Calculated properties

- TaNbP2 in P-6m2: PET-OMat-S (machine-learned potential) lowest ω_opt(Γ) (< 0 if imaginary) 178.9 cm^-1
- tetragonal F4GaK in I-4m2: DFT-LDA me* 0.64 m_0
- Sb2Te3, 2D sheet, both in-plane lattice constants changed by -1%: PET-OMat-S (machine-learned potential) lowest ω_opt(Γ) (< 0 if imaginary) 44.68 cm^-1
- B2 CuPd, ε_biax = -2% in the (001) plane: revPBE average volume per atom 13.9 A^3/atom; vs experiment: unstrained CuPd (Pm-3m): volume = 13.34 Å³/atom (diffraction)
- CsCl-type MnZn, ε_biax = +0.8% in the (001) plane: GGA-PBE average volume per atom 13.8 A^3/atom; vs experiment: unstrained MnZn (Pm-3m): volume = 14.47 Å³/atom (diffraction)
- polar orthorhombic HfO2 in Pca21, under uniaxial strain of +1.6% in the [010] direction, other dimensions fixed: rev-vdW-DF2 directional harmonic mean hole mass ⟨1/mh*⟩⁻¹ 1.755 m_0, strain energy 3.485 meV/atom, uniaxial stress (tension positive) 6.346 GPa
- IrFeCoSi in F-43m: revPBE electronic density of states near the Fermi level (within about 0.2 eV) 1.039 states/eV per atom, avg. Fermi velocity vF 2.479 10⁵ m/s, DOS spin polarization near EF -61.34 %, largest local magnetic moment (spin contribution) 2.812 μ_B
- monoclinic PtS4Zr in P2/m: DFT-LDA directional harmonic mean hole mass ⟨1/mh*⟩⁻¹ 0.439 m_0